Compound  Case  experiment  Theory  Mean atomic volume [Å^3/atom]
Cr3Si-type Mo$_{3}$Pt  -2.4% uniaxial strain along [111]  unstrained Mo3Pt (Pm-3n): volume = 15.50 Å³/atom (diffraction)  PBEsol  15.2